Formula, Symmetry, Case, Theory, Remark, Result, measured
Ba2O5Sc2, Pbam, -, "HSE06 with spin-orbit coupling where it matters, at 300 K", -, conduction-band DOS effective mass from HSE06 1.11 m0, -
olivine-type Mn2S4Si, -, -, r2SCAN, -, maximum on-site magnetic moment 4.34 μ_B; saturation magnetic polarisation J_s 0.00 T; energy gain of the FM state over the most stable alternative spin configuration -64 meV per magnetic atom, -
Ba5Bi6In2, Pbam, -, r²SCAN+rVV10, -, incompressibility 30 GPa, -
Ti3Sn, Cmcm, (221) surface, r2SCAN, -, surface energy σ 1.6 J/m^2, -
Sn3Y5, P63/mcm, -, r2SCAN, -, computed energy gap 0.0 eV, -
(11-1)-oriented Ba2InRh2 surface, C2/c, -, r2SCAN, "on (11−1), O next to Ba, H to Ba and Rh", DFT-r2SCAN reaction barrier for H2O dissociation from the adsorbed molecular precursor 0.06 eV; r2SCAN transition-state energy for H2O dissociation -0.85 eV, -
IrThY2, Pnma, -, r2SCAN, -, incompressibility 58 GPa, -
Cs16F15Se, Fm-3m, -, r2SCAN, the magnetic order is undecided, magnetic moment 0.0 μ_B/atom, -
kesterite Cu2Se4SnZn, I-4, -, r²SCAN+rVV10, -, formation energy from the elements -0.5 eV/atom, formation enthalpy = -392 kJ/mol (calorimetry of direct synthesis from the elements)
Hf8SnTe7Se32, C2/m, -, vdW-DF-cx, -, magnetic moment 0.0 μ_B/atom, -
BiO3Sr, R3, -, r2SCAN, -, cell volume per atom 16 Å3/atom, BiO3Sr (P21/c): volume = 15.38 Å³/atom (diffraction)
NbPdGe, Pnma, (111) surface, r2SCAN, -, E_vac − E_F 4.4 eV, -
CuF5Rb2, Pnma, -, r2SCAN, -, cell volume per atom 16 Å3/atom, -
(110)-oriented GeNi2Ti surface, Fm-3m, -, r2SCAN, "on (110), N next to Ti, H to Ni and Ti", "E_ads(dissociated NH3, adjacent fragments, r2SCAN) -1.68 eV", -
Ca5O6Zn, C2/m, -, r2SCAN, -, cell volume per atom 13 Å3/atom, -
full-Heusler Ni2SnTi, -, -, r2SCAN, -, average vacancy-set energy 0.60 eV, -
LiSnTe2, C2/c, -, r2SCAN, -, cell volume per atom 28 Å3/atom, -
Hf3InN, Cmcm, -, r2SCAN, -, degree of elongation of the equilibrium particle shape 1.01; Wulff shape flatness 1.074; area fraction of the dominant facet family in the Wulff shape 30 %; Wulff-averaged surface energy 1.87 J/m^2; formation energy E_f of 5 nm NPs -0.700 eV/atom; sphericity (Wulff construction) 0.94, -
Ca7V3N9, P21, -, r2SCAN, -, calculated density 3.42 g cm⁻³; atomization energy per atom 5.11 eV/atom, -
Ag2In2Se3Te, C2, -, r²SCAN+rVV10, -, formation energy from the elements -0.4 eV/atom, -
(100)-oriented In2NTi6 surface, P4/mmm, -, r2SCAN, -, surface energy σ 1.7 J/m^2, -
S2Se2VW, P-6m2, -, r2SCAN, the magnetic order is undecided, maximum on-site magnetic moment 1.00 μ_B; saturation magnetic polarisation J_s 0.10 T; energy gain of the FM state over the most stable alternative spin configuration 0.0 meV per magnetic atom, -
Al7Cu4O16Sb, P2/m, -, PBE0, the magnetic order is undecided, magnetic moment 0.1 μ_B/atom, -
(110)-oriented Si4TaZr5 surface, P4/m, -, r2SCAN, -, surface energy σ 2.3 J/m^2, -
(1-11)-oriented Al8In3RuSb12 surface, P1, -, r²SCAN+rVV10, -, surface energy σ 0.7 J/m^2, -
Hf5O15Ra4Sr, R-3m, -, r2SCAN, -, incompressibility 169 GPa, -
AsSbSe2Te, R3m, -, r²SCAN+D4, -, incompressibility 34 GPa, -
(01-12)-oriented C3Nb2Zr surface, P-3m1, -, the study of adsorption in HSE06+D4 (starting from r²SCAN's structures), -, ΔE_ads of O (HSE06-D4) -0.017 eV, -
(100)-oriented NbSe3 surface, P21/m, -, r²SCAN+rVV10, -, E_vac − E_F 5.1 eV, -
N6S5, C2/c, (11-1) surface, r²SCAN+rVV10, -, ionization potential (IP) 6.9 eV, -
Sc2Te, P4/nmm, -, r2SCAN, -, formation energy from the elements -0.9 eV/atom, -
Pd3Te2, Cmcm, -, rev-vdW-DF2, -, calculated density 9.63 g cm⁻³; energy above the convex hull of competing phases 33 meV/atom; total density of states (TDOS) at E_F 0.57 per eV per atom, "density = 9.87 g/cm³ (Rh3Te2 type, X-ray density, X-ray diffraction)"